DFT results

Formula, Space group, Case, measured, Functional, Result
Zn2SnS4, I-4, -, -, r2SCAN, density 4.00 g/cm³; energy above competing phases 45 meV/atom; cohesive energy 3.30 eV/atom
B1 BaS, -, -, volume = 32.58 Å³/atom (diffraction), r2SCAN, volume 33.5 Å³/atom
Fe3Pt2, I4/mmm, -, -, r2SCAN, largest atomic moment 3.32 μB; magnetisation 1.74 T; size of the spin polarisation at Fermi level 53 %; lead of parallel spins over the best other order 43 meV per magnetic atom
Mg2NF, I41/amd, -, -, HSE06, computed least direct gap 3.67 eV
Bi2(SeO3)2(SeO4), C2/c, -, -, HSE06, formation energy -0.91 eV/atom
half-Heusler ZrCoSb, F-43m, -, -, r2SCAN, relative energy of the PbFCl-type form 237 meV per atom
spinel Y2MgS4, Fd-3m, -, -, r2SCAN, magnetic moment 0.00 μB/atom
FeO, P-1, -, "FeO (Fm-3m): ordered moment = 4.03 μB (for Fe, for the composition Fe₀.₉₉O, at 8 K, by neutron diffraction, on a powder)", r2SCAN, largest atomic moment 3.43 μB; magnetisation 0.00 T; size of the spin polarisation at Fermi level 0.00 %; lead of parallel spins over the best other order -8 meV per magnetic atom
SrN2, I4/mmm, -, -, r2SCAN, volume 15.4 Å³/atom
Sc2OSe2, Pnma, -, -, HSE06, computed least direct gap 2.11 eV
Ra2NF, R-3m, -, -, HSE06, computed band gap 1.63 eV
RuIn2, P4/mmm, -, -, r2SCAN, density 8.69 g/cm³; energy above competing phases 50 meV/atom; cohesive energy 3.86 eV/atom; states at Fermi level 0.42 per eV per atom
Na4Fe3AlO8, P1, -, -, r2SCAN, density 3.26 g/cm³; energy above competing phases 21 meV/atom; cohesive energy 4.82 eV/atom
MnFe2B4, Immm, -, -, PBEsol, density 6.63 g/cm³; energy above competing phases 45 meV/atom; states at Fermi level 0.46 per eV per atom
ordered Ga0.75Al0.25N, Pm, -, -, r2SCAN, bulk modulus 201 GPa
FeB-type MnB, Pnma, -, -, r2SCAN, growth of the moments for 1% more volume 0.85 %
(11-20)-oriented Ti2Al surface, P63/mmc, -, -, r2SCAN, surface energy 2.07 J/m2
Cr2AlC MAX phase, -, "u: 4.3, j: 0.57, double counting: fixed, bands: pbesol, kelvin: 600", -, "PBEsol+DMFT at 600 K with U = 4.3 eV, J = 0.57 eV and a fixed double counting", "magnetic ions' share of the states at the poorer edge of the gap by DMFT, taken as 0 if there is no gap or a wide band sets it 0.00 %"
Gd3ScO6, Ia-3, -, -, HSE06, computed least direct gap 4.92 eV; computed band gap with spin-orbit coupling 4.87 eV
Li3CrO4, P212121, -, -, r²SCAN+U, shear modulus 32 GPa; Young's modulus 83 GPa
(110)-oriented fluorite-type RaF2 surface, -, -, -, r2SCAN, surface energy 0.41 J/m2
HfNb2C2, C2/c, (10-1) surface, -, r2SCAN, surface energy 1.99 J/m2
Rb2Sr3I8, R-3m, -, -, HSE06, computed least direct gap 5.05 eV
SrZnSn2, P21/m, -, -, r2SCAN, shear modulus 23 GPa; Young's modulus 60 GPa